DFT results

Pb4SSeTe2 (space group P3m1), fixed Hg4SSeTe2 cell by PBE → calculated smallest direct gap 0.379 eV
CrVO4 (space group P-421m), +1.2% biaxial strain in the (100) plane by PBE → volume 10 Å³/atom; vs lab value: unstrained CrVO4 (Cmcm): volume 11.38 Å³/atom (diffraction)
zincblende indium monobismuthide, (110)-plane biaxial strain: +1% by PET-OMat-S (machine-learned potential) → volume 41 Å³/atom; vs lab value: unstrained InBi (P4/nmm): volume 29.88 Å³/atom (diffraction)
CrTaS4 (space group Cmmm), fixed CrTaSe4 cell by PBEsol → mean distance to the nearest neighbour 2.425 Å, mean distance from the S site to its 3 nearest neighbours 2.487 Å
TiAl (space group P-6m2), at 4 GPa by SevenNet-0 (machine-learned potential) → volume 16 Å³/atom
hexagonal lanthanum oxysulphide by HSE06@PBE → calculated band gap 4.3 eV
Ti5Al2C3 (space group R-3m), (0001)-plane biaxial strain: +1.5% by PET-MAD-S 1.6 (machine-learned potential) → energy relative to the unstrained cell 6.225 meV/atom, mean in-plane stress, positive in tension 4.990 GPa
PtNiAuZn (space group F-43m) by PBEsol → mean Fermi velocity 4.632 10⁵ m/s
ordered ZnS0.75Se0.25 (space group P3m1) by MACE-MPA-0 (machine-learned potential) → volume 21 Å³/atom
A15 Ta3Au, (001) biaxial strain, ε∥ = +1.5%, ε⊥ = 0 by PBEsol → calculated band gap 0.0 eV; vs lab value: unstrained Ta3Au (A15, Pm-3n): band gap 0 eV (a metal, no gap)
Pb2HfSnO6 (space group P4/mmm) by PBE → volume 14 Å³/atom
NaPd2O3 (space group R-3m) by MACE-MPA-0 (machine-learned potential) → formation energy -0.9 eV/atom
Pb2SbNbTe6 (space group P-3m1) by PBE → calculated band gap 0.0 eV
Lu5Sn3 (space group P6_3/mcm) by AM05 (remark: doubtful: it includes the strain energy of another functional's geometry) → formation energy -0.7 eV/atom
theta-aluminum(III) oxide, (001) biaxial strain, ε∥ = +4.5%, ε⊥ = 0 by PBE → mean in-plane stress, positive in tension 17.06 GPa, hole mass (harmonic mean over directions) 5.715 m_e
Ga2AlN3 (space group Imm2), -1% [010] uniaxial strain by r2SCAN → lowest optical phonon at the zone centre (negative if imaginary) 178.8 cm⁻¹, mean electronic relative permittivity 4.990, long-wavelength refractive index (mean over directions) 2.234